First-principles data

According to HSE, hexagonal BaF₂ has a calculated least direct gap of 8.21 eV, a density of 5.64 g/cm³ and an energy above competing phases of 134 meV/atom. Experimentally, BaF2 (fluorite, Fm-3m) has a smallest direct gap of 11.0 eV (single crystal, Γ15-Γ1 interband transition, above exciton peak, reflection spectra) and a density of 4.83 g/cm³.

At the r²SCAN level, La₂O₂(O₂) (space group No. 12) shows a bulk modulus of 128 GPa.

According to r²SCAN+U, V₂O₅ (space group No. 146) has a volume of 24.7 Å³/atom. In the lab, V2O5 (Pmmn) shows a volume of 12.80 Å³/atom (292 K, diffraction).

At the HSE level, chalcopyrite ZnSiP2 (space group I-42d) shows a calculated band gap of 1.97 eV. As measured, it has a band gap of 2.07 eV (chalcopyrite).

At the GGA-PBE level, MgFe₂P₂ (space group No. 139) shows a volume of 13.0 Å³/atom.

According to r²SCANh, BaSrScOsO₆ (space group No. 216) has a volume of 13.1 Å³/atom.

According to r²SCAN, LaMo2Re2Si2 (space group Cmmm) has a formation energy of -0.37 eV/atom.

At the r²SCAN level, Li₂ReAl (space group No. 129) shows a shear modulus of 36 GPa and a Young's modulus of 86 GPa.

At the r²SCAN+D4 level, PNH₃Cl₃ (space group No. 36) (spin polarisation off) shows a volume of 17.4 Å³/atom.

According to r²SCAN, NiPd₄In₅ (space group No. 123) has a formation energy of -0.47 eV/atom.

At the r²SCAN level, LiAgCoF₆ (space group No. 102) shows a magnetic moment of 0.00 μB/atom.

At the r²SCAN+rVV10 level, Sr₂PbSnS₄ (space group No. 10) shows a density of 4.93 g/cm³, an energy above competing phases of 64 meV/atom and a cohesive energy of 4.33 eV/atom.

According to vdW-DF-cx, CuI (space group No. 156) has a formation energy of -0.07 eV/atom. When CuI (marshite, F-43m) is measured, the formation enthalpy is -67.8 kJ/mol (298 K).

At the GGA-PBE level, orthorhombic AgInSe₂ shows a formation energy of -0.42 eV/atom. In the lab, AgInSe2 (I-42d) shows a formation enthalpy of -241.8 kJ/mol.

According to r²SCAN+rVV10, Cs₂RhO₃ (space group No. 71) has a formation energy of -1.22 eV/atom.

At the r²SCAN level, Zn₇In₁₁Ge₇P₂₅ (space group No. 1) shows a density of 4.47 g/cm³, an energy above competing phases of 20 meV/atom and a cohesive energy of 3.28 eV/atom.